Computed values

crystal & space group & case & method & result & experimental value \\
\hline
NiTiTe2 & P-3m1 & - & r2SCAN & bulk modulus 57 GPa & - \\
Co2Al4O9 & P-3c1 & - & r2SCAN & volumetric mass density 4.81 g cm⁻³; formation energy with respect to competing phases 32 meV per atom; E_coh 5.91 eV/atom & - \\
carbon tetrafluoride phase II & - & - & HSE06 with spin-orbit coupling & HSE06 spin-splitting energy ΔE at the CBM 0.000 meV; energy gap Eg from the HSE06 hybrid functional with spin–orbit interaction 11.81 eV; spin splitting at the top of the valence band with the HSE06 hybrid functional 0.000 meV; linear-in-k spin-splitting parameter of the valence band edge from HSE06 0.00 eV Å; HSE06 k-linear spin-splitting coefficient at the CBM 0.00 eV Å; difference between the minimum direct gap and the fundamental gap (HSE06+SOC) 0.05 eV & - \\
Zn4H2SCl4 & Cmc21 & - & r2SCAN & volumetric mass density 2.80 g cm⁻³; formation energy with respect to competing phases 41 meV per atom; E_coh 2.59 eV/atom & - \\
scandium oxide & Pna2_1 & - & r2SCAN & volume per atom 12 Å³/atom & Sc2O3 (Ia-3): volume 11.89 Å³/atom (296 K, diffraction) \\
MgGa3 & Pm-3m & - & r2SCAN & net transport spin polarization along the majority-spin direction 0.00 %; minimum plasma frequency over all directions 9.71 eV; ωp (maximum over directions) 9.71 eV; resistivity scaling figure of merit ρ0 × λ 7.8 10⁻¹⁶ Ω m²; ρ0λ along the optimal transport axis 7.8 10⁻¹⁶ Ω m²; ρλ along the worst axis 7.8 10⁻¹⁶ Ω m² & - \\
Mn8GeSbTe4 & Cmmm & - & r2SCAN & maximum on-site magnetic moment 4.06 μB; magnetization 0.00 T; magnitude of the spin polarisation P at the Fermi energy 0.00 %; E(lowest non-FM order) − E(FM) -277 meV per magnetic atom & - \\
DyMg3 & Fm-3m & - & r2SCAN, at 300 K with vibrations & r2SCAN volume at 300 K including vibrational effects 24.63 Å³/atom & volume 24.27 Å³/atom (diffraction) \\
PdBr2 & Pnnm & temperature: 600, bands: hse06, carriers: electrons, doping: 19 & r2SCAN's bands fitted to HSE06's (with spin-orbit coupling) & SOC-included HSE06 gap of the input bands 2.00 eV & - \\
InSiAsO6 & P2/m & temperature: 300 & Boltzmann equation in r2SCAN & mean κ_lat at T = 300 K obtained by solving the phonon Boltzmann equation with r2SCAN force constants 19.55 W/(m·K); κ_lat along the lowest-conductivity axis (T = 300 K, r²SCAN) 17.5 W/(m·K); max-to-min anisotropy ratio of the phonon thermal conductivity at 300 K from r²SCAN BTE calculations 1.24; mean fractional phonon linewidth at T = 300 K from r²SCAN Boltzmann transport calculations 0.76 %; fraction of the phonon thermal conductivity carried by interband tunneling at 300 K (r2SCAN BTE) 1.96 % & - \\
Y3Zn2Al2Si4As & R3m & - & r2SCAN & volume per atom 21 Å³/atom & - \\
Ba8HfTi7O24 & I4mm & (110) surface plane & r2SCAN & γ_surf 1.4 J/m2 & - \\
CaLaMg2Au3Te2 & P4/nmm & - & r2SCAN & bulk modulus 56 GPa & - \\
Zr3TiN4 & I4/mmm & spin-orbit: if heavy & anisotropic Eliashberg theory in r2SCAN & superconducting transition temperature from anisotropic Eliashberg theory in r2SCAN, including any correction for spin-orbit coupling 17.1 K & - \\
silver metavanadate & R3c & - & r2SCAN+U & total magnetic moment per atom 0.0 μ_B/atom & - \\
Hf2CoCuSn2 & P-42c & - & r2SCAN & κL along the highest-κ direction at 300 K (r2SCAN, BTE) 12.02 W/(m·K) & - \\